DFT results

| Compound | Space group | System | Functional | Computed energy band gap [eV] | expt. |
|---|---|---|---|---|---|
| HfAl2F8 | C2/m | -2% biaxial strain in the (010) plane | GW (G₀W₀@HSE06) | 6.6 | - |
| Ti2MoNi | P4/mmm | on the lattice of Ti2MoPd | DFT-LDA | 0.0 | - |
| Sr2Nb2O7 | Cmc21 | -3% uniaxial strain along [100] | r2SCAN0 | 5.5 | unstrained Sr2Nb2O7 (layered perovskite, Cmc21): band gap 3.9 eV |
| Zr3B2 | P4/mbm | - | rev-vdW-DF2 | 0.0 | - |
| ordered In0.5Ga2.5BP4 | R3m | +1.6% uniaxial strain along [0001] | SCAN+rVV10 | 0.3 | - |
| Sr4AuCu3 | Pmm2 | - | MS0 | 0.0 | - |
| B6P3AsSb2 | P3m1 | - | DFT-LDA | 0.2 | - |
| 2H-tungsten ditelluride | - | at 1 GPa | HSE06 hybrid DFT | 1.2 | WTe2 (1T' monolayer, Pmn21): band gap 0.06 eV (monolayer, film, ARPES) |